Q: What does r2SCAN give for TaSi3C2Ge2 in P-4m2?
A: The lattice constant a is 3.063 Å, the lattice constant c is 12.45 Å, the density is 6.179 g/cm³ and the mean distance to the nearest neighbour is 2.109 Å.

Q: What does r2SCAN give for tetragonal U₃Si in I4/mcm?
A: The lattice constant a is 5.953 Å, the lattice constant c is 8.543 Å, the density is 16.28 g/cm³, the mean distance to the nearest neighbour is 2.860 Å, the shortest distance from U to its first shell of neighbours is 2.821 Å and the longest distance from U to its first shell of neighbours is 3.188 Å.
Experiment gives it a = 6.029, c = 8.697 Å (U3Si type, body-centered tetragonal) and a density of 15.58 g/cm³ (ε, body-centred tetragonal, theoretical density).

Task: estimate the HSE06+D3 result for orthorhombic SiS2 in Ibam (-4.5% biaxial strain in the (010) plane).
Answer: lattice constant a 5.313 Å, lattice constant b 10.50 Å, lattice constant c 5.285 Å, density 2.076 g/cm³, mean distance to the nearest neighbour 2.110 Å and shortest distance from Si to its first shell of neighbours 2.110 Å
In experiments on SiS2 (Ibam), a = 5.564 Å (structure determination, on the paper's own axes). In experiments on unstrained SiS2 (orthorhombic, Ibam), the density is 2.04 g/cm³.

Task: estimate the r2SCAN result for tetragonal Al₁₁Ti₅ in P4mm (ε_[110] = +2.4%, uniaxial).
Answer: lattice constant a 3.947 Å, lattice constant c 16.32 Å, density 3.502 g/cm³, mean distance to the nearest neighbour 2.751 Å, shortest distance from Ti to its first shell of neighbours 2.739 Å and longest distance from Ti to its first shell of neighbours 2.932 Å